Calculated properties

formula; symmetry; case; functional; remark; result; experiment
B₂NP; P6̄m2, #187; -; PET-OMat-S+D3(BJ) (machine-learned potential); -; lowest optical phonon at the zone centre (negative if imaginary) -220.7 cm⁻¹; -
SnGeSi₂O₈; Pmmm, #47; -; AM05; -; volume 9.4 Å³ per atom; -
hexagonal diamond Si; P63/mmc; -; PBE; -; "density 2.282 g/cm³; mean distance to the nearest neighbour 2.363 Å; lattice constant a 3.851 Å; lattice constant c 6.364 Å; shortest distance from Si to another atom 2.363 Å"; "a = 3.8, c = 6.28 Å (Si(IV), hexagonal hP4, 293 K, metastable phase); Si (cubic, Fd-3m): density 2300 kg/m³"
ordered Bi₂Se₁.₅Te₁.₅; -; atomically thin sheet, same cell size and shape as Bi₄S₃Te₃; HSE06; -; ionization potential 5.99 eV; -
WMo₂VS₈; Pmm2, #25; (100) plane strained biaxially by -2.25%; PBE+D3(BJ); -; calculated band gap 0.00 eV; -
Zr3Si3N8; R3; -; PBEsol; doubtful: it includes the strain energy of another functional's geometry; energy of formation -1.25 eV per atom; -
ordered Zr₀.₅Ti₀.₅O₂; I4̄m2, #119; (001) plane strained biaxially by -1%; PBE; -; "lowest optical phonon at the zone centre (negative if imaginary) -128.7 cm⁻¹; mean electronic relative permittivity 5.564"; -
Al₂NP; P3m1, #156; -; r2SCAN; -; calculated band gap 0.23 eV; -
PtNiCu3; P3m1; -; PBEsol; -; energy of formation 0.18 eV per atom; -
KCdF₃; Pm3̄m, #221; same cell size and shape as KMnF₃; HSEsol; -; calculated band gap 4.98 eV; -
wurtzite CdS; P63mc; +2.25% shear strain between [0001] and [1-100]; PBEsol; -; mean electron mass 0.12 electron masses; unstrained CdS (P63mc): electron mass 0.2 m_e (300 K)
Ti2CN; R-3m; on the lattice of Zr2CN; PBE; -; "mean distance to the nearest neighbour 2.318 Å; mean distance from the Ti site to its 6 nearest neighbours 2.328 Å"; -
β-GaSe; -; -; HSE06@PBE; -; calculated smallest direct gap 1.548 eV; smallest direct gap 1.97 eV (powder, diffuse reflectance)
PbSiCS; R3m; at 2 GPa; HSE06@PBE; -; calculated band gap 1.33 eV; -
HfV₃Si₈; Amm2, #38; +1.5% uniaxial strain parallel to [001]; PBE; -; volume 14.1 Å³ per atom; -
ordered MnS₀.₅Se₀.₅; P3m1, #156; -; PBE; not the ground state; "mean Fermi velocity 1.674 10⁵ m/s; largest spin moment on one atom 4.155 μB"; -